ScGaAl₂N₄ (P4̄2m)
functional: PET-OMAD-S+D3(BJ) (machine-learned potential)
remark: without LO-TO splitting
top optical phonon: 708 cm-1

Ge₂N₂O (Cmc2₁)
functional: PBE
elastic Debye temperature: 497.8 K

MoAg (Cmmm), uniaxial [100] strain of +3%, laterally clamped
functional: AM05
calculated band gap: 0.0 eV

ZrNbMoN₃ (P2₁/m), uniaxial [001] strain of +2%
functional: PBEsol
density of states within about 0.4 eV of the Fermi level: 0.230 states/eV per atom
energy relative to the unstrained cell: 5.891 meV/atom
uniaxial stress, positive in tension: 9.162 GPa

γ-GaSe (R3m)
functional: r²SCAN
mean electron mass: 0.14 m_e
experiment: GaSe (phase not stated): electron mass 0.5 m_e (in the basal plane, indirect-gap conduction band minimum)

Ni2Si (I4/mmm), on the lattice of Pt2Si
functional: PBE
density of states within about 0.2 eV of the Fermi level: 0.652 states/eV per atom
mean Fermi velocity: 4.707 10⁵ m/s
largest spin moment on one atom: 0.000 μB

FeCoNi (I4mm)
functional: SevenNet-0 (machine-learned potential)
remark: doubtful: it relaxed to a cell whose proportions differ from the given one's by over 8%
volume: 11 Å³/atom

PbZnSSe (P4/mmm)
functional: PET-OMat-S (machine-learned potential)
remark: without LO-TO splitting
top optical phonon: 165 cm-1

Ta2CoCuSn2 (P3m1)
functional: PBE
density of states within about 0.2 eV of the Fermi level: 0.722 states/eV per atom

HfWGeSiO₈ (P1̄)
functional: PET-MAD-S 1.6 (machine-learned potential)
bulk modulus: 263 GPa

fluorite-type PtAl₂
functional: MS2
volume: 17 Å³/atom
experiment: volume 17.20 Å³/atom (diffraction)

Ni₆BSi₂ (P6̄2m)
functional: LDA
volume: 10 Å³/atom
experiment: volume 10.38 Å³/atom (diffraction)